Computed values

When Nb2FePtSn2 (I-42d) (-1.5% biaxial strain parallel to (100)) is calculated with r2SCANh, the cell volume per atom is 18 Å³ per atom.
We ran r²SCAN on ZnMg4Se2Te3 (I-4m2) (remark: without LO-TO splitting) and found that its highest phonon wavenumber at q = 0 (without LO–TO splitting) is 311 cm⁻¹.
We ran r²SCAN on HfTi5C3 (P31m) and found that its lowest optical phonon frequency at Γ (imaginary shown as negative) is 169.3 cm⁻¹.
We ran r2SCAN+D3(BJ) on alpha-Bi2SeO5 (remark: without LO-TO splitting) and found that its highest phonon wavenumber at q = 0 (without LO–TO splitting) is 819 cm⁻¹.
We ran PET-OMat-S (machine-learned potential) on Co4Ga3Ge (P4/mmm) and found that its K0 is 162 GPa.
When Zn5S3Se2 (R3m) is calculated with PET-MAD-S 1.6 (machine-learned potential), the cell volume per atom is 21 Å³ per atom.
When TiPtAuAg (I-4m2) is calculated with WC, the mean density of states in a window of roughly ±0.2 eV centred on EF is 1.028 states/eV per atom and the mean carrier speed at the Fermi energy is 1.537 10⁵ m/s.
We ran PBEsol+DMFT on YRhNiIn (Imm2) and found that its maximum dynamically screened moment of a d shell in the paramagnetic state is 0.131 Bohr magnetons, its maximum short-time (τ = 0) d-shell moment is 1.168 Bohr magnetons and its quasiparticle mass enhancement is 1.245.
We ran r²SCAN on Mo2Co3Cu (P-6m2) (remark: doubtful: two programs disagree under PBEsol) and found that its mean density of states in a window of roughly ±0.2 eV centred on EF is 0.792 states/eV per atom.
When FrBrCl (C2/m) is calculated with r²SCAN, the cell volume per atom is 44 Å³ per atom.
We ran rVV10 on CBrN (Pmmn) (at 2 GPa) and found that its lowest optical phonon frequency at Γ (imaginary shown as negative) is 73.41 cm⁻¹.
When 15R-ZnS (+4.5% biaxial strain parallel to (0001)) is calculated with LDA, the cell volume per atom is 20 Å³ per atom. In the lab, unstrained ZnS (15-layer polytype, R3m) shows a volume of 19.85 Å³/atom (diffraction).
When AgMnO2 (C2/m) (-1% biaxial strain parallel to (100)) is calculated with PBEsol (remark: not the ground state), the mean density of states in a window of roughly ±0.2 eV centred on EF is 0.151 states/eV per atom, the mean carrier speed at the Fermi energy is 2.114 10⁵ m/s, the spin polarisation near the Fermi level is 17.07 %, the largest atomic spin magnetic moment is 3.296 Bohr magnetons, the E_strain is 1.403 meV per atom and the avg. in-plane stress (+ = tension) is -1.984 GPa.
When NbSi2C3 (I-4m2) is calculated with MS1, the mean density of states in a window of roughly ±0.2 eV centred on EF is 0.453 states/eV per atom.
When Sn2GeS5Se (P3m1) (keeping the Sn2PtS5Se lattice) is calculated with r2SCAN+rVV10, the lowest optical phonon frequency at Γ (imaginary shown as negative) is 26.12 cm⁻¹.
When Cs2KAlCl6 (Fm-3m) is calculated with HSE06 (remark: doubtful: it includes the strain energy of another functional's geometry), the formation enthalpy is -2.0 eV per atom.
When MgZn2O3 (I-4m2) (+2% biaxial strain parallel to (001)) is calculated with PET-OMat-S (machine-learned potential), the E_strain is 3.350 meV per atom and the avg. in-plane stress (+ = tension) is 2.169 GPa.
When CaScPt2Al (I-4m2) is calculated with PBEsol, the electron-phonon resistivity at 300 K is 22 μΩ-cm.
We ran r²SCAN on Sc2GeS (I-42d) and found that its formation enthalpy is -1.1 eV per atom.
We ran r²SCAN on MgCd7C4 (P-43m) and found that its mean density of states in a window of roughly ±0.4 eV centred on EF is 0.084 states/eV per atom and its maximum zone-centre vibrational frequency of the computational cell is 411.3 cm⁻¹.
When Ti3Ru3C2N4 (P3m1) is calculated with PBEsol, the formation enthalpy is -0.6 eV per atom.
We ran HSE06 on NiZnTe (F-43m) and found that its K0 is 100 GPa.
We ran r²SCAN on Ga5NP4 (I-4) (keeping the Al5NP4 lattice) and found that its mean nearest-neighbour (NN) spacing is 2.160 Å and its average distance from the Ga site to its first coordination shell is 2.160 Å.
We ran r²SCAN on CuAgCdSnS4 (I-4) and found that its electron band mass is 0.08 mₑ.
When In2AlN3 (P3m1) is calculated with r²SCAN (remark: without LO-TO splitting), the highest phonon wavenumber at q = 0 (without LO–TO splitting) is 756 cm⁻¹.
We ran PBE0 on K2NiF4-type Rb2ZnF4 and found that its cell volume per atom is 17 Å³ per atom.
When AlScN2 (C2/m) (-1.5% biaxial strain parallel to (100)) is calculated with PBEsol, the cell volume per atom is 10 Å³ per atom.
When trigonal BaSi2 (P-3m1) (-0.75% biaxial strain parallel to (0001)) is calculated with HSE06, the calculated VBM–CBM gap is 0.0 eV. Measurements on unstrained BaSi2 (orthorhombic) find a band gap of 1.3 eV (polycrystal, resistivity vs temperature).
We ran rSCAN on LiAgTe (Cmme) and found that its formation enthalpy is -0.6 eV per atom.
We ran r2SCAN+rVV10 on In2SnF4 (I4/mmm) and found that its cell volume per atom is 18 Å³ per atom.
When LiIrS2 (P3m1) is calculated with TASK, the electron band mass is 0.59 mₑ.
We ran HLE17 on In6P3As2Sb (P3m1) and found that its calculated VBM–CBM gap is 0.0 eV.